Calculated properties

1. CoZnOSe in P3m1: PBEsol density 5.798 g/cm³, mean distance to the nearest neighbour 2.064 Å, lattice constant a 3.485 Å, lattice constant c 5.970 Å, mean distance from Se to its 4 nearest neighbours 2.369 Å
2. WSTe, nanosheet, bilayer, parallel stacking, S over Te: LDA (remark: doubtful) ionization energy 3.38 eV
3. Hf3Zr3AlSn in R3, (1+1) SL: LDA density of states within about 0.4 eV of the Fermi level 1.183 states/eV per atom
4. Pd2GeSi in Pmn2_1: r2SCAN+D3(BJ) (remark: doubtful: it includes the strain energy of another functional's geometry) energy of formation -0.48 eV/atom
5. AlInGa2Sb4 in P3m1, (1+1) SL: WC (remark: doubtful: it includes the strain energy of another functional's geometry) energy of formation -0.07 eV/atom
6. Ta3Nb3Sb2 in R-3, 2 + 2 superlattice: PET-OMat-S (machine-learned potential) bulk modulus 165 GPa
7. Pd2Cu2InSnBi2 in P3m1, (1+1) SL: PET-MAD-S 1.6 (machine-learned potential) volume 20.6 Å³/atom
8. InGaSeTe, sheet, two layers, turned 180°, Se over Te: LAK (remark: doubtful) electron affinity 4.13 eV
9. SbGaSe2S, nanosheet, bilayer, one layer rotated by 180°, Se directly above Sb: PBE+D3(BJ) lattice constant a 3.824 Å, mean distance to the nearest neighbour 2.625 Å, height between the outermost atoms 15.52 Å, spacing of the two layers' centres 9.200 Å
10. TiCrN2 in P4/mmm, 1 + 1 superlattice: vdW-DF-C09 net moment 0.59 μB/atom
11. Ga3PAsSb in Cm: PBE hole mass (harmonic mean over directions) 0.089 m_e
12. CaAlIn in Imma, 1 + 1 superlattice: r2SCAN density 4.216 g/cm³, mean distance to the nearest neighbour 3.058 Å, lattice constant a 5.710 Å, lattice constant b 6.065 Å, lattice constant c 8.273 Å, mean distance from Al to its 6 nearest neighbours 2.908 Å
13. Ga2TeSe, nanosheet, bilayer, parallel stacking, Te over Ga: r2SCAN+D3(BJ) lattice constant a 3.918 Å, mean distance to the nearest neighbour 2.496 Å, height between the outermost atoms 13.11 Å, spacing of the two layers' centres 8.268 Å
14. MoSeTe, nanosheet, bilayer, one layer rotated by 180°, Te at the hollow site: HSE06 calculated band gap 1.22 eV
15. AlFe2 in Fd-3m: EAM (force field) volume 13.7 Å³/atom
16. CoTe2 in P-3m1: PBEsol energy of formation -0.25 eV/atom; vs measured: CoTe2 (Pnnm): formation enthalpy = -19.5 kcal/mol, or -0.282 eV/atom (measured at 603-723 K, corrected to 298 K with estimated heat capacity change, emf cell)
17. Zn4S2TeSe in P-4m2, 2 + 2 superlattice: SevenNet-l3i5 (machine-learned potential) volume 23.3 Å³/atom
18. La4BiSbO4 in P4/nmm, (2+2) SL: r2SCAN calculated band gap 0.00 eV
19. FeSeS in Pmn2_1: PBE (remark: doubtful: it includes the strain energy of another functional's geometry) energy of formation -0.40 eV/atom
20. GeSb2STe3, nanosheet, bilayer, parallel stacking, Te over Sb: rev-vdW-DF2 lattice constant a 4.155 Å, mean distance to the nearest neighbour 2.910 Å, height between the outermost atoms 24.52 Å, spacing of the two layers' centres 13.87 Å
21. InS, sheet: BLYP electron affinity 4.34 eV
22. Sb2SeTe2, nanosheet, parallel bilayer, Se over a deeper Te site of the adjacent layer: HSE06@PBE (remark: doubtful) electron affinity 3.90 eV
23. rock-salt ScN in Fm-3m: rev-vdW-DF2 volume 11.3 Å³/atom; vs measured: volume = 10.94 Å³/atom (diffraction)
24. Cd3SSeTe in Cm: Stillinger-Weber (force field) bulk modulus 51 GPa